## lithium indium oxide (R-3m, No. 166), +0.75% uniaxial strain along [0001]
LAK results
atomic volume: 11.2 Å³/atom

## zinc silicon nitride (P3m1, No. 156)
LAK results
atomic volume: 10.7 Å³/atom

## rhombohedral cesium germanium chloride (R3m, No. 160)
PBE+D3 results
atomic volume: 31.8 Å³/atom

## MgHfSi2O7 (C2, No. 5), +3% uniaxial strain along [010]
MACE-MPA-0 (machine-learned potential) results
atomic volume: 11.9 Å³/atom

## Sn5Si3 (P3m1, No. 156)
GFN1-xTB (tight binding) results
atomic volume: 29.2 Å³/atom

## TiSi2O6 (C2, No. 5)
DFT-PBE results
atomic volume: 15.4 Å³/atom

## TaSbO5 (Pm, No. 6)
DFT-PBEsol results
atomic volume: 14.1 Å³/atom

## BaTiO2S (Pm, No. 6), -0.8% uniaxial strain along [010]
DFT (LDA) results
atomic volume: 17.1 Å³/atom

## ScVNi2 (P4/mmm, No. 123)
SevenNet-l3i5 (machine-learned potential) results
atomic volume: 14.1 Å³/atom

## Zr2S3Se (Imm2, No. 44)
MACE-MPA-0 (machine-learned potential) results
atomic volume: 25.1 Å³/atom

## Mn5SbO12 (C2/m, No. 12), +2.4% biaxial strain in the (001) plane
PBE+D3(BJ) results
atomic volume: 11.6 Å³/atom

## LuTaO4 (Pnc2)
r2SCAN+rVV10 results
remark: doubtful: it relaxed to a cell whose proportions differ from the given one's by over 8%
atomic volume: 11.5 Å³/atom
experimental value: LuTaO4 (P2/c): volume = 11.92 Å³/atom (diffraction)

## In2Ga2AlN5 (C2221)
CHGNet 0.3.0+D3(BJ) (machine-learned potential) results
atomic volume: 12.8 Å³/atom

## cobalt disilicide (I4/mmm, No. 139), at 4 GPa
SevenNet-l3i5 (machine-learned potential) results
atomic volume: 11.2 Å³/atom
experimental value: CoSi2 (Fm-3m) at ambient pressure: volume = 12.87 Å³/atom (diffraction)

## GeSi4 (R3m, No. 160)
GFN1-xTB (tight binding) results
atomic volume: 22.4 Å³/atom

## MgAuGa (P-62m, No. 189), -2% biaxial strain in the (11-20) plane
DFT-r2SCAN results
atomic volume: 17.3 Å³/atom
experimental value: unstrained MgAuGa (P-62m): volume = 17.62 Å³/atom (296 K, diffraction)